Simulation summary

| Compound | Space group | Case | Theory | Remark | Result | experiment |
|---|---|---|---|---|---|---|
| rhombohedral scandium silver selenide (ScAgSe₂) | R3m, no. 160 | tellurium incorporated on the selenium sublattice (6-fold site), 1/14 substitution | r²SCAN | - | lattice constant a 3.951 Å; lattice constant c 21.42 Å; mean distance from the doped site to its 6 nearest neighbours 2.919 Å; change in volume per atom 1.473 % | - |
| rhombohedral manganese selenide | R3̄m, no. 166 | neutral manganese vacancy (7-fold site), 24-atom simulation cell | r²SCAN | not the ground state | spin polarisation near the Fermi level 34.99 %; net spin moment of the cell 50.99 μB; largest spin moment on one atom 4.289 μB | - |
| tetragonal Sc-Li-Al compound Sc₂LiAl₂ | P4/mbm, no. 127 | - | r²SCAN | - | density 2.472 g/cm³; mean distance to the nearest neighbour 2.752 Å; lattice constant a 6.880 Å; lattice constant c 4.280 Å; mean distance from Al to its 9 nearest neighbours 2.855 Å | - |
| monoclinic BaZrAs₂O₈ | C2/m, no. 12 | - | B3LYP | - | calculated widest gap near the Fermi level 6.078 eV; calculated gap between filled and empty levels 6.078 eV | - |
| Rb3KZn2Ge2 | Pm | Ba substituting for Rb (site 3 of 3), 1 in 12 | MS-PBEl | - | calculated widest gap near the Fermi level 0.513 eV; calculated gap between filled and empty levels 0.000 eV | - |
| Sr2Pd2Bi3 | C2/m | (100) surface, 10.6 Å film | r2SCAN+SOC | doubtful: it includes the strain energy of another functional's geometry | surface energy 0.38 J/m2 | - |
| monoclinic hafnium titanium vanadium nitride (HfTi₃VN₅) | Cm, no. 8 | neutral hydrogen interstitial defect, 30-atom simulation cell | HSE06 | doubtful: a missing or small moment may come from starting with too little spin, or none | density of states within about 0.4 eV of the Fermi level 0.254 states/eV per atom | - |
| monoclinic LiLaC₂N₄ | P2₁/m, no. 11 | sodium incorporated on the lithium sublattice, 1/4 substitution | optB88-vdW | doubtful: it includes the strain energy of another functional's geometry | substitution energy 0.68 eV | - |
| hexagonal Hf-Co-Al compound HfCoAl | P6̄2m, no. 189 | - | PET-OMat-S (machine-learned potential) | - | elastic constant C44 100.2 GPa; Poisson's ratio (Hill average) 0.297; longitudinal speed of sound in a polycrystal 4.989 km/s; transverse speed of sound in a polycrystal 2.681 km/s; elastic Debye temperature 358.5 K | - |
| tetragonal YbBi₂O₄I | P4/mmm, no. 123 | - | WC | - | density of states within about 0.4 eV of the Fermi level 2.007 states/eV per atom | - |
| CdGa2SiAs4 | I-42m | - | GW (G0W0@r2SCAN) | - | calculated band gap 1.28 eV | - |
| monoclinic tantalum palladium sulfide (Ta₂PdS₆) | C2/m, no. 12 | - | r2SCAN+D3(BJ) | - | lattice constant a 11.84 Å; lattice constant b 3.276 Å; lattice constant c 9.963 Å; β of the conventional cell 115.5 ° | a = 11.787, b = 3.272, c = 9.971 Å (diffraction, on the paper's own axes) |
| tetragonal Y-Ru-Ir compound Y₅RuIr₄ | P4/mmm, no. 123 | - | MACE-MPA-0 (machine-learned potential) | - | shear modulus (Hill average) 44.67 GPa; Young's modulus (Hill average) 120.0 GPa; elastic constant C11 173.6 GPa; elastic constant C12 104.0 GPa; elastic constant C13 103.5 GPa; elastic constant C33 179.2 GPa | - |
| Y2Ir6B | Fm-3m | - | optB88-vdW | doubtful: it includes the strain energy of another functional's geometry | formation energy -0.68 eV/atom | - |
| tetragonal zirconium tetrafluoride | I4₁/amd, no. 141 | hafnium incorporated on the zirconium sublattice, 1/8 substitution | HSE06 | doubtful | substitution energy -0.10 eV | - |
| monoclinic YClBr₂ | C2/m, no. 12 | - | optPBE-vdW | doubtful: it includes the strain energy of another functional's geometry | formation energy -2.34 eV/atom | - |
| tetragonal Pt-Au compound PtAu | P4/nmm, no. 129 | neutral platinum antisite on the gold site, 36-atom simulation cell | HSE06 | - | density of states within about 0.4 eV of the Fermi level 0.590 states/eV per atom | - |
| (101̄1)-oriented μ-Ta₆Ni₇ surface | - | 12.3 Å slab | EAM (force field) | - | surface energy 2.35 J/m2 | - |
| Mn-Au compound MnAu₃ | - | (100) thin film, roughly 8 Å in thickness, outermost Au sites occupied by Ag | HSE06 | doubtful | spin polarisation near the Fermi level -15.10 % | - |
| (110)-oriented tetragonal Mg-Nb-Pd compound Mg₂NbPd₃ surface | P4/mmm, no. 123 | 10.3 Å slab | r2SCAN+D3(BJ)-ATM | doubtful | density of states within about 0.2 eV of the Fermi level 0.482 states/eV per atom | - |
| V5W4 | I4/mmm | - | r²SCAN | - | lattice constant a 9.182 Å; lattice constant c 3.072 Å | - |
| rhombohedral Zr-Nb-Ni-Sn compound Zr₄NbNi₅Sn₅ | R3m, no. 160 | aluminum incorporated on the tin sublattice (site 5 of 5), 1/15 substitution | rev-vdW-DF2 | - | density of states within about 0.4 eV of the Fermi level 0.267 states/eV per atom | - |
| (100)-oriented tetragonal Ti-Co-Ni-Zn compound TiCoNiZn surface | I4̄m2, no. 119 | 3.8 Å slab | PBEsol | - | density of states within about 0.2 eV of the Fermi level 0.926 states/eV per atom | - |
| (110)-oriented NaCl-type indium arsenide surface | - | 4.0 Å slab | HSE06 | - | calculated band gap 0.00 eV | bulk InAs (zinc blende, F-43m): band gap 0.42 eV |
| monoclinic titanium niobium silicide (TiNbSi₄) | C2/m, no. 12 | (001) face, 14.3 Å slab | r²SCAN | - | mean distance to the nearest neighbour 2.478 Å; distance between the film's outermost nuclei 12.80 Å; shortest distance between two atoms 2.338 Å | - |
| orthorhombic In₇NP₃As₃ | Imm2, no. 44 | silicon incorporated on the indium sublattice (site 7 of 7), 1/14 substitution | r²SCAN | - | substitution energy 1.00 eV | - |
| tetragonal W-Pd-Ag compound WPd₂Ag | P4/mmm, no. 123 | neutral palladium vacancy, 32-atom supercell, elemental reference states | PET-MAD-S 1.6 (machine-learned potential) | - | formation energy 2.30 eV | - |
| monoclinic MgAs₂P₂ | P2₁/c, no. 14 | - | HSE06 | - | onset of strong absorption (10 per μm) 2.558 eV; reflectance at 589 nm 30.86 %; refractive index at 589 nm 3.489; extinction coefficient at 589 nm 0.185; refractive index at 193 nm 2.280; extinction coefficient at 193 nm 2.557 | - |
| Zr2TaSe6 | C2/m | sheet, 1 layer | r2SCAN+D3(BJ) | - | work function 5.06 eV | - |
| tetragonal strontium gold germanide (Sr₅Au₄Ge) | P4/mmm, no. 123 | lanthanum incorporated on the strontium sublattice (site 3 of 3), 1/20 substitution | r2SCAN+D3(BJ) | doubtful | substitution energy -0.34 eV | - |
| VW5N6 | P-6m2 | - | PBEsol+DMFT | - | largest lasting moment of a d shell in the paramagnet 0.154 μB; largest instantaneous moment of a d shell 1.727 μB | - |
| orthorhombic Nb₈AsP₇ | Amm2, no. 38 | carbon incorporated on the phosphorus sublattice (site 3 of 5), 1/14 substitution | HSE06 | - | density of states within about 0.4 eV of the Fermi level 0.198 states/eV per atom | - |